{"formula": "MoTiCSi", "sg": "R3m", "case": "at 3 GPa", "xc": "r2SCAN", "cell parameter a [Å]": 3.054, "c-axis length [Å]": 19.08, "theoretical density [g/cm^3]": 5.944, "mean NN distance [Å]": 2.236, "d_min(Mo–first shell) [Å]": 2.114, "maximum first-shell Mo–neighbour separation r_max [Å]": 2.114}
{"formula": "Hg₅ZnS₄Te₂", "sg": "P3m1", "xc": "GAM", "C44 [GPa]": 11.74, "ν (Hill average)": 0.369, "aggregate compressional wave velocity V_P [km/s]": 2.758, "polycrystalline transverse sound velocity [km/s]": 1.258, "Debye temperature (elastic) [K]": 135.1}
{"formula": "BaHfTa2O8", "sg": "P-3m1", "xc": "HSE06", "theoretical lowest direct band-gap energy E_dir [eV]": 6.374}
{"formula": "Ag₇Pt", "sg": "C2/m", "xc": "r2SCAN", "cell volume per atom [Å3/atom]": 17}
{"formula": "SnO", "case": "sheet", "xc": "WC", "theoretical lowest direct band-gap energy E_dir [eV]": 3.221}
{"formula": "NaPbCoH₆", "sg": "Cm", "xc": "optB86b-vdW", "remark": "doubtful", "directionally averaged hole effective mass (harmonic mean) [m_0]": 1.592}
{"formula": "Sb2PBi", "sg": "I-42d", "xc": "SCAN+rVV10", "remark": "doubtful: it includes the strain energy of another functional's geometry", "heat of formation [eV per atom]": 0.3}
{"formula": "Ni3O4", "sg": "Cmmm", "case": "+1.5% biaxial strain in the (001) plane", "xc": "PBEsol+DMFT", "maximum long-time d-shell magnetic moment in the paramagnetic phase [μ_B]": 1.839, "highest instantaneous on-site magnetic moment of the d electrons [μ_B]": 1.887}
{"formula": "β-krypton difluoride", "case": "at 2 GPa", "xc": "r²SCAN+D3(BJ)", "directionally averaged hole effective mass (harmonic mean) [m_0]": 1.848}
{"formula": "SnMo3Se3Te5", "sg": "P3m1", "xc": "LDA+SOC", "density of electronic states g(E) within roughly 0.4 eV on either side of the Fermi level [states/eV per atom]": 0.253}
{"formula": "V3FeCo4", "sg": "I4/mmm", "xc": "PBEsol", "aggregate compressional wave velocity V_P [km/s]": 6.896, "polycrystalline transverse sound velocity [km/s]": 3.682, "Debye temperature (elastic) [K]": 552.5}
{"formula": "SiSb₄Te₇", "sg": "P3̄m1", "xc": "PET-MAD-S 1.6 (machine-learned potential)", "remark": "doubtful: it includes the strain energy of another functional's geometry", "heat of formation [eV per atom]": -0.1}
{"formula": "Ti3Ni4Ge4", "sg": "Immm", "case": "-1% biaxial strain in the (001) plane", "xc": "PET-OMat-S (machine-learned potential)", "strain energy per atom [meV per atom]": 2.544, "avg. in-plane stress (+ = tension) [GPa]": -2.926}
{"formula": "1T-niobium diselenide", "xc": "GFN1-xTB (tight binding)", "cell volume per atom [Å3/atom]": 17, "lab value": "NbSe2 (P-6m2): volume = 22.24 Å³/atom (diffraction)"}
{"formula": "Ca₃RhO₆", "sg": "Fm3̄m", "xc": "r2SCAN", "cell volume per atom [Å3/atom]": 13}
{"formula": "Cd2Pb4I11Br", "sg": "Pm", "xc": "rVV10", "directionally averaged hole effective mass (harmonic mean) [m_0]": 0.726, "Voigt–Reuss–Hill shear modulus [GPa]": 7.44, "aggregate Young's modulus Y (VRH) [GPa]": 19.60, "ν (Hill average)": 0.318}
{"formula": "CdHgV₂O₆", "sg": "P1", "case": "P1 order with 50% unlike pairs", "xc": "AM05", "remark": "doubtful: it includes the strain energy of another functional's geometry", "energy relative to the P1 ordering with 100% unlike pairs [meV per atom]": 21.29}
{"formula": "IrPtCuAl3", "sg": "Cmmm", "xc": "PET-OMat-S (machine-learned potential)", "cell volume per atom [Å3/atom]": 14}
{"formula": "CaMgTi4O10", "sg": "Amm2", "case": "-1% uniaxial strain along [001]", "xc": "HSE06", "theoretical lowest direct band-gap energy E_dir [eV]": 4.706, "directionally averaged hole effective mass (harmonic mean) [m_0]": 2.164}
{"formula": "CrCo₃", "sg": "I4/mmm", "xc": "SevenNet-0 (machine-learned potential)", "bulk modulus B [GPa]": 176}
{"formula": "NiTi₂S₄", "sg": "C2/m", "xc": "r2SCAN", "density of electronic states g(E) within roughly 0.4 eV on either side of the Fermi level [states/eV per atom]": 0.450, "Voigt–Reuss–Hill shear modulus [GPa]": 56.95, "aggregate Young's modulus Y (VRH) [GPa]": 143.1, "ν (Hill average)": 0.256, "aggregate compressional wave velocity V_P [km/s]": 6.441, "polycrystalline transverse sound velocity [km/s]": 3.688}
{"formula": "Y₂Pt", "sg": "Pnma", "xc": "HSE06", "theoretical band gap [eV]": 0.0}
{"formula": "Mn₂N (dimanganese nitride)", "sg": "Pbcn", "case": "no spin", "xc": "optPBE-vdW", "density of electronic states g(E) within roughly 0.4 eV on either side of the Fermi level [states/eV per atom]": 1.411, "energy difference ΔE with respect to the ferromagnetically initialised state [meV per Mn atom]": 102.9}
{"formula": "Ca₂LaLuCu₂Se₆", "sg": "Pm", "xc": "SevenNet-l3i5 (machine-learned potential)", "cell volume per atom [Å3/atom]": 25}
{"formula": "Sc₂NiAl₃", "sg": "R3̄m", "xc": "HSE06", "bulk modulus B [GPa]": 105}
{"formula": "PbZnSSe", "sg": "R3m", "xc": "HSE06", "theoretical density [g/cm^3]": 5.646, "mean NN distance [Å]": 2.558, "cell parameter a [Å]": 3.997, "c-axis length [Å]": 73.38, "⟨d_NN⟩ (Pb site, 4-fold coordination) [Å]": 2.935}
{"formula": "TiMnCrO₆", "sg": "P312", "case": "+2.4% shear strain between [0001] and [1-100]", "xc": "r2SCAN", "remark": "not the ground state; doubtful: the cells may differ in a second way, such as a distortion that only some of them made, so their differences needn't come from the stated change", "strain energy per atom [meV per atom]": -2.400, "stress in shear [GPa]": 1.959}
{"formula": "MnTe (manganese telluride)", "sg": "P6₃/mmc", "xc": "HSE06", "remark": "not the ground state", "largest local spin magnetic moment μ_spin [μ_B]": 4.286, "lab value": "ordered moment = 4.62 μB (for Mn, at 2 K, by neutron diffraction, on a single crystal)"}
{"formula": "TaCu₆Al₅", "sg": "Cmmm", "case": "+2.4% biaxial strain in the (001) plane", "xc": "PET-OMAD-S (machine-learned potential)", "cell volume per atom [Å3/atom]": 14}
{"formula": "Pt₅SSe₈Te", "sg": "P3m1", "case": "+2% biaxial strain in the (0001) plane, other dimensions held", "xc": "MN12-SX", "remark": "doubtful", "theoretical band gap [eV]": 0.2}
{"formula": "C5H5ClIN", "sg": "P21/m", "case": "-1.5% uniaxial strain along [001]", "xc": "r²SCAN+D4", "directionally averaged hole effective mass (harmonic mean) [m_0]": 3.422}
{"formula": "MnPtZn₂", "sg": "P4/mmm", "case": "at 2.5 GPa", "xc": "r2SCAN", "density of electronic states g(E) within roughly 0.2 eV on either side of the Fermi level [states/eV per atom]": 0.423, "mean Fermi velocity ⟨v_F⟩ [10⁵ m/s]": 6.358, "near-E_F spin polarization [%]": -44.41, "largest local spin magnetic moment μ_spin [μ_B]": 3.937}